According to G0W0 with the Wannier-Mott model (from r2SCAN), barium monoselenide (Cmcm, orthorhombic) (remark: with the Wannier-Mott model standing in for that equation) has a computed optical gap by G0W0 and the Bethe-Salpeter equation of 3.07 eV. Experimentally, BaSe (Fm-3m) has a band gap of 3.58 eV.
At the DFT-PBE level, Fe2NaF6 (C2/m, monoclinic) shows a volume of 13.7 Å³/atom.
According to DFT-r2SCAN, Al4Zn5Mo3 (I4/mmm, tetragonal) has a shear modulus of 82 GPa and a Young's modulus of 209 GPa.
According to r2SCAN+U+rVV10, vanadium(IV) fluoride (Fdd2, orthorhombic) has a volume of 12.0 Å³/atom. Measurements on VF4 (P21/c) find a volume of 12.83 Å³/atom (diffraction).
According to GW (G0W0 from r2SCAN), magnesium metaborate (I-4, tetragonal) (start: r²SCAN) has a computed band gap of 10.12 eV.
At the r2SCAN+U level, CrLaBaO4 (Cmc21, orthorhombic) shows a density of 6.56 g/cm³ and an energy above competing phases of 20 meV/atom.
According to r2SCAN+rVV10, Rb2Te (Fddd) has a density of 4.00 g/cm³, an energy above competing phases of 106 meV/atom and a cohesive energy of 2.48 eV/atom. Measurements on Rb2Te (phase not stated) find a density of 3.62 g/cm³ (pycnometric).
According to DFT-HSE06, cesium hexafluoroaurate(V) (F-43m, cubic) has a computed least direct gap of 4.75 eV.
At the r2SCAN+U level, CdZrF6 (R-3) (remark: without LO-TO splitting) shows a top optical phonon of 629 cm-1.
At the DFT-r2SCAN level, MnRb2F5 (P4/mmm, tetragonal) shows a volume of 18.9 Å³/atom.
According to DFT-r2SCAN, BiNi2Y5 (I4/mcm, tetragonal) has a computed band gap of 0.00 eV.
According to DFT-PBE, AuPdGd2 (Fm-3m, cubic) has a net moment of 0.00 μB/atom.
At the DFT-PBE level, Al2CuLiS4 (I-4, tetragonal) shows a density of 2.71 g/cm³ and a cohesive energy of 4.08 eV/atom.
At the r2SCAN+U level, CaMnO3 (Imma) shows a bulk modulus of 194 GPa. When CaMnO3 (orthorhombic perovskite, Pnma) is measured, the bulk modulus is 171 GPa (powder, angle-dispersive XRD under pressure).
At the DFT-r2SCAN level, rubidium iodate (R3m, rhombohedral) shows an electronic permittivity by r2SCAN of 3.50.
At the DFT-r2SCAN level, Mn3Ge2Te6 (P-31c, trigonal) shows a computed band gap of 0.37 eV.
At the r2SCAN+rVV10 level, CdMg2F6 (R-3, rhombohedral) shows a density of 4.09 g/cm³, an energy above competing phases of 162 meV/atom and a cohesive energy of 4.40 eV/atom.
At the DFT-PBE level, GaNaK2F6 (Fm-3m, cubic) shows a volume of 14.9 Å³/atom.
At the r2SCAN+rVV10 level, MgZnB2O5 (P-1) shows a shear modulus of 54 GPa and a Young's modulus of 144 GPa.
According to an independent-particle absorption spectrum (r2SCAN, shifted to HSE06's gap), K2Tl4C3O9 (Cm, monoclinic) (gap: HSE06, wavelength: 589, thickness: 500) has a Abbe number of 20.1.
At the derived from r2SCAN and from the RPA on formation and cohesion (on PBE's orbitals) level, Rh3H8 (Pm-3m, cubic) shows a correction by the RPA to the formation energy of 0.14 eV per atom.
According to DFT-PBE, Pd3KSi (Pm-3m, cubic) has a density of 6.22 g/cm³, an energy above competing phases of 314 meV/atom, a cohesive energy of 3.48 eV/atom and a states at Fermi level of 0.98 per eV per atom.
At the DFT-r2SCAN level, Sr2FeNbO6 (C2/m) shows a largest atomic moment of 3.93 μB, a magnetisation of 0.00 T and a lead of parallel spins over the best other order of -34 meV per magnetic atom.
According to r2SCAN+rVV10, MoLuBO6 (P21, monoclinic) has a volume of 11.1 Å³/atom.